HSE06 predicts that AgLiSe (space group Cmme) has a computed bandgap energy of 2.6 eV.
PBEsol gives InScYN$_{3}$ (space group P3m1) (-1% biaxial strain parallel to (0001)) a computed bandgap energy of 1.0 eV.
PBE0 predicts that CaBr$_{4}$ (space group P$\bar{1}$) has a computed bandgap energy of 3.7 eV.
DD-RSH-CAM gives Zn$_{5}$MgS$_{3}$Se$_{3}$ (space group P3m1) (+2.4% biaxial strain parallel to (0001)) a computed bandgap energy of 3.4 eV.
HSE06 gives CsH2As (space group C2) a computed bandgap energy of 2.3 eV.
PBEsol gives IrSr$_{2}$H$_{5}$ (space group I4mm) (under uniaxial strain of +3.6% in the [001] direction) a computed bandgap energy of 0.6 eV.
HSE06 gives GaHf$_{2}$Sb$_{3}$ (space group P$\bar{4}$m2) (external pressure of 1.5 GPa) a computed bandgap energy of 0.0 eV.
PBEsol gives Au$_{2}$MgSc (space group P4/mmm) a computed bandgap energy of 0.0 eV.
As measured, unstrained WP2 (Cmc21) has a band gap of 0 eV (a metal, no gap). HSE06 predicts that monoclinic WP$_{2}$ (+5.4% [100]/[010] shear strain) has a computed bandgap energy of 0.0 eV.
LDA gives AgHg2BSe4 (space group Pmn21) a computed bandgap energy of 0.0 eV.
SCAN+rVV10 gives Sn$_{2}$RbCsO$_{3}$ (space group R$\bar{3}$m) a computed bandgap energy of 1.3 eV.
mBJ predicts that Ti$_{2}$In$_{2}$O$_{7}$ (space group C2/m) (biaxially strained by -3% in the (001) plane, cell otherwise fixed) has a computed bandgap energy of 4.5 eV.